Crystal & Symmetry & System & Method & Remark & Result & experiment \\
\hline
SnMoS$_{4}$ & Cmmm & at 1 gigapascals & r2SCAN & - & a-axis length 8.006 Å; cell parameter along the b axis 8.098 Å; c-axis lattice parameter 3.873 Å; ρ$_{calc}$ 4.535 g/cm3; average nearest-neighbour interatomic distance 2.417 Å; min. S–1NN distance 2.370 Å & - \\
BaRhFeO4 & Pmmn & - & PBE+U & - & total magnetic moment per atom 0.00 μB per atom & - \\
MoTiHf$_{2}$N$_{4}$ & R3m & - & PET-OMAD-S (machine-learned potential) & - & polycrystalline shear modulus in the Voigt-Reuss-Hill approximation 111.0 GPa; E$_{Hill}$ 289.8 GPa; elastic constant C$_{11}$ 381.9 GPa; elastic constant C$_{12}$ 162.3 GPa; elastic constant C$_{13}$ 199.5 GPa; elastic constant C$_{33}$ 347.3 GPa & - \\
MnP-type platinum monosilicide & - & uniaxial strain ∥ [010]: +2%, transverse dimensions constant & PBE & - & mean density of states in a window of roughly ±0.2 eV centred on E$_{F}$ 0.240 states/eV per atom; total energy per atom referenced to zero strain 4.809 meV per atom; σ (uniaxial, tension positive) 4.902 GPa & - \\
Ta$_{2}$SrBaO$_{6}$ & P4/mmm & - & MACE-MPA-0 (machine-learned potential) & - & polycrystalline shear modulus in the Voigt-Reuss-Hill approximation 71.36 GPa; E$_{Hill}$ 187.9 GPa; elastic constant C$_{11}$ 321.6 GPa; elastic constant C$_{12}$ 97.20 GPa; elastic constant C$_{13}$ 95.67 GPa; elastic constant C$_{33}$ 320.3 GPa & - \\
ZnMgO$_{2}$ & P3m1 & - & PBE & - & calculated E$_{g}$ (direct) 1.732 eV & ZnMgO2 (alloy, P63mc): band gap 4.5 eV (film) \\
Ag$_{5}$Ca & P6/mmm & lattice parameters set to SrAg$_{5}$ values & PBEsol & - & average nearest-neighbour interatomic distance 2.876 Å; mean bond length between the Ca site and its 18 nearest neighbours 3.497 Å & - \\
SnNbS2Se2 & P3m1 & - & PBE+D3(BJ) & - & lowest zone-centre optic mode frequency (negative when imaginary) 25.55 cm⁻¹ & - \\
cubic TiSnO$_{3}$ & Pm$\bar{3}$m & - & PBEsol & - & volume 11.9 Å³ per atom & - \\
Nb$_{2}$LiNaO$_{6}$ & R3 & +1.6% (0001) biaxial strain & PBE & - & relative change in the (0001) interplanar spacing -0.703 % & - \\
VMnAsSb & P3m1 & - & WC & - & mean density of states in a window of roughly ±0.2 eV centred on E$_{F}$ 0.763 states/eV per atom; mean magnitude of the group velocity on the Fermi surface 2.142 10⁵ m/s; spin polarization around the Fermi energy -11.49 %; maximum atom-resolved spin moment 2.608 μB & - \\
Ga3AlSbPAs2 & Pm & -1.5% biaxial strain in the (001) plane & GFN1-xTB (tight binding) & - & volume 23.7 Å³ per atom & - \\
delta′-Ti2N & I41/amd & - & PW91 & - & mean density of states in a window of roughly ±0.2 eV centred on E$_{F}$ 0.417 states/eV per atom & - \\
ZrGa2-type Al$_{2}$Ti & - & +2.4% uniaxial strain parallel to [100] & PBE & - & largest Ti–ligand distance in the first coordination shell 3.046 Å; mean transverse normal strain -0.550 % & - \\
2H-gallium monophosphide & - & - & r²SCAN+D4 & - & volume 20.0 Å³ per atom & GaP (F-43m): volume 20.24 Å³/atom (diffraction) \\
Ni5Cu3In4 & P3m1 & +1% uniaxial strain along [0001] & LDA & - & mean density of states in a window of roughly ±0.4 eV centred on E$_{F}$ 0.551 states/eV per atom & - \\
SnSi$_{4}$C$_{5}$ & I$\bar{4}$m2 & +1.5% (100) biaxial strain, out-of-plane dimension fixed & PBE & doubtful & m$_{h}$* (harmonic average over directions) 0.530 mₑ & - \\
WSn2ReS8 & P3m1 & - & rev-vdW-DF2 & - & mean density of states in a window of roughly ±0.4 eV centred on E$_{F}$ 0.217 states/eV per atom & - \\
Pb$_{2}$Ir$_{2}$O$_{7}$ & Fd$\bar{3}$m & +2% (111) biaxial strain & HSE06@PBE & - & calculated band gap E$_{g}$ 0.36 eV & - \\
Ni$_{4}$Co$_{3}$YO$_{12}$ & Im$\bar{3}$ & - & PBE+U & - & a-axis length 7.298 Å & - \\
MgZnSi2As4 & I-4 & - & PW91 & - & m$_{h}$* (harmonic average over directions) 0.181 mₑ & - \\
In$_{2}$Fe$_{2}$Ba$_{4}$O$_{9}$ & Fmmm & - & PBE+U & - & a-axis length 8.456 Å; cell parameter along the b axis 8.711 Å; c-axis lattice parameter 16.16 Å & - \\
ZnCdSSe & P3m1 & - & PBEsol & without LO-TO splitting & highest Γ-point phonon frequency 278 cm⁻¹ & - \\
WSiC$_{2}$ & P3m1 & uniaxial strain ∥ [11$\bar{2}$0]: +1%, transverse dimensions constant & PBEsol & - & mean density of states in a window of roughly ±0.2 eV centred on E$_{F}$ 0.349 states/eV per atom & - \\